DFT results

- Ni5AgSn2 (Amm2), pressurized to 5 GPa: GGA-PBEsol length of lattice vector a 4.264 Å, lattice constant b 5.392 Å, length of lattice vector c 9.017 Å, mass per unit volume 10.23 g/cm³, mean nearest-neighbour distance 2.547 Å
- CdFePBr, 2D sheet: GGA-PBEsol (remark: not the ground state) magnetic moment per atom 0.76 μB/atom
- RbLiTa2O6 (Pmm2), uniaxial [100] strain of -1%: GGA-PBEsol volume 12.7 Å³/atom
- Ba2RuTaO6 (P4/mmm): AM05 magnetic moment per atom 0.10 μB/atom
- CuZnO2 (P-4m2): SevenNet-l3i5 (machine-learned potential) K_0 127 GPa
- NiCu2 (Fm-3m): DFT-LDA (remark: without LO-TO splitting) maximum zone-center phonon frequency (no LO-TO splitting) 282 cm⁻¹
- MoWO6 (P4/mmm): r²SCAN K_0 243 GPa
- BiTlCo2O6 (P4mm): PBE+U magnetic moment per atom 0.00 μB/atom
- γ-Ge3N4 (Fd-3m): GGA-PBEsol (remark: doubtful: it includes the strain energy of another functional's geometry) relative energy vs. the P63/m polymorph 49.12 meV per atom
- Zn2Ge2AsP3 (C2), pressurized to 4.5 GPa: r²SCAN calculated E_gap 1.30 eV
- GaAlBP3 (C2221), shear strain of +4.5% between the [010] and [001] directions: GGA-PBEsol electron effective mass 0.34 m_0
- CdZnS2 (P3m1): r²SCAN lowest optical-branch frequency at the BZ center (negative for an imaginary mode) 53.03 cm⁻¹
- Nb5MoN6 (Amm2): PET-OMAD-S (machine-learned potential) K_0 302 GPa
- AlSb (F-43m), on the lattice of GaSb: r²SCAN modulus of rigidity (Hill average) 32.61 GPa, VRH-averaged elastic modulus E 83.14 GPa, C11 91.49 GPa, C12 46.54 GPa, C44 41.85 GPa [experiment: unstrained AlSb (F-43m): shear modulus 31.9 GPa, Young's modulus 83 GPa (polycrystal, 298 K); unstrained AlSb (cubic ZnS structure, F-43m): C11 89.4 GPa, C12 44.3 GPa, C44 41.6 GPa]
- hexagonal La2O3 (P-3m1), -3% biaxial strain in the (0001) plane: GGA-PBEsol calculated E_gap 3.65 eV [experiment: unstrained La2O3 (P-3m1): band gap 5.4 eV]
- beta-quartz GeO2: GGA-PBEsol volume 16.7 Å³/atom [experiment: GeO2 (P42/mnm): volume 9.21 Å³/atom (diffraction)]
- Pb2NbZrO6 (P4/mmm): r²SCAN DOS within ~0.2 eV of E_F 0.367 states/eV per atom
- InGaBi2 (P4/mmm): DFT-LDA calculated E_gap 0.00 eV
- AgAlSb4O12 (P2/m): PBE+U (remark: doubtful) DOS within ~0.4 eV of E_F 0.064 states/eV per atom
- ZrGeO4 (Pmmm): MACE-MPA-0 (machine-learned potential) (remark: without LO-TO splitting) maximum zone-center phonon frequency (no LO-TO splitting) 829 cm⁻¹ [experiment: ZrGeO4 (I41/a): highest zone-centre phonon 802 cm⁻¹ (powder, Raman spectroscopy)]
- BaAg2O2 (I41/amd), under biaxial strain of +1% in the (110) plane: PW91 total energy per atom referenced to zero strain 1.230 meV per atom, mean in-plane stress σ_∥ (positive = tensile) 1.013 GPa
- wurtzite ZnO (P63mc): WC (remark: without LO-TO splitting) maximum zone-center phonon frequency (no LO-TO splitting) 547 cm⁻¹ [experiment: highest zone-centre phonon 551.7 cm⁻¹ (single crystal, 10 K, inelastic neutron scattering)]
- cubic CsI: r²SCAN ΔH_f -1.92 eV/atom [experiment: formation enthalpy -346.6 kJ/mol (298 K)]
- GaTe, 2D sheet, under an in-plane biaxial strain of +1.5%: DFT-LDA lowest optical-branch frequency at the BZ center (negative for an imaginary mode) 44.91 cm⁻¹
- La2Sc2SnSi (I4mm), under biaxial strain of +1% in the (001) plane: GGA-PBE calculated E_gap 0.00 eV
- NbSiC2 (P3m1), under biaxial strain of +2% in the (0001) plane: GGA-PBEsol volume 12.4 Å³/atom
- ZrCo3B2 (P6/mmm), +2% uniaxial strain along [11-20]: r²SCAN DOS within ~0.2 eV of E_F 0.504 states/eV per atom, uniaxial normal stress (compression negative) 6.000 GPa
- NbMoSe4, 2D sheet, under an in-plane biaxial strain of +1.5%: revPBE work function 5.44 eV
- InBP2 (P-4m2), (001) plane strained biaxially by +3%, remaining dimensions unchanged: GGA-PBE (remark: without LO-TO splitting) maximum zone-center phonon frequency (no LO-TO splitting) 601 cm⁻¹
- β-brass (CuZn): GGA-PBEsol C44 97.53 GPa, Poisson's ratio (Hill) 0.387 [experiment: C44 82.2 GPa (beta-brass, single crystal, 298 K, ultrasonic pulsing), Poisson's ratio 0.356 (298 K, adiabatic, Hill average of single-crystal elastic constants, ultrasonic)]
- Co2NiCu2Al5 (P4mm), +1.5% biaxial strain in the (001) plane, other dimensions held: GGA-PBEsol DOS within ~0.2 eV of E_F 0.368 states/eV per atom, spin polarization near E_F 11.09 %, maximum atom-resolved spin moment 0.471 Bohr magnetons, mean in-plane stress σ_∥ (positive = tensile) 4.990 GPa
- beta-tin Si: WC DOS within ~0.2 eV of E_F 0.357 states/eV per atom, ⟨v_F⟩ 12.47 10⁵ m/s